First-principles data

We ran GGA-PBE on tetragonal Li4NiSi3Y (space group No. 129) and found that its cell volume per atom is 15.6 Å³/atom.
We ran GGA-PBEsol on tetragonal Pt2Si2Y (space group No. 129) and found that its cell volume per atom is 16.9 Å³/atom.
When trigonal Cl2PtTh2 (space group No. 164) is calculated with r2SCAN meta-GGA, the cell volume per atom is 29.7 Å³/atom.
We ran HSE06 hybrid DFT on hexagonal CaF2 (space group No. 194) and found that its cell volume per atom is 12.5 Å³/atom. Experiment gives CaF2 (Fm-3m) a volume of 13.59 Å³/atom (diffraction).
When Si2ON2 (space group I4/m) is calculated with r2SCAN meta-GGA, the cell volume per atom is 12.9 Å³/atom. When Si2ON2 (Cmc21) is measured, the volume is 11.82 Å³/atom (diffraction).
We ran r2SCAN meta-GGA on monoclinic LuMn4Sc3Si4 (space group No. 6) and found that its cell volume per atom is 16.9 Å³/atom.
We ran r²SCAN+U on rhombohedral Cs3Mn2O6 (space group No. 160) and found that its cell volume per atom is 20.1 Å³/atom.
When MgPt3 (space group Pm-3m) is calculated with r2SCAN meta-GGA, the cell volume per atom is 15.2 Å³/atom. Measurements on MgPt3 (P4/mmm) find a volume of 14.00 Å³/atom (diffraction).
When tetragonal AgTi2 (space group No. 139) is calculated with r2SCAN meta-GGA, the cell volume per atom is 17.1 Å³/atom.
We ran r2SCAN meta-GGA on cubic B6Th (space group No. 221) (spin-paired calculation) and found that its cell volume per atom is 9.9 Å³/atom. As measured, B6Th (Pm-3m) has a volume of 9.94 Å³/atom (diffraction).
When monoclinic Cl8Fe2Pt (space group No. 12) is calculated with r²SCAN+U+rVV10, the cell volume per atom is 26.3 Å³/atom.
When monoclinic I2O5 (space group No. 7) is calculated with r²SCAN+D4, the cell volume per atom is 15.7 Å³/atom.